How well do first-principles methods describe CaPd2As2 (I4/mmm)?

Electron-phonon coupling: calculated: linear response in PBEsol 0.57; DFT-r2SCAN 0.57 | expt.: 0.474 (by McMillan's formula, inverted McMillan formula from Tc and the Debye temperature)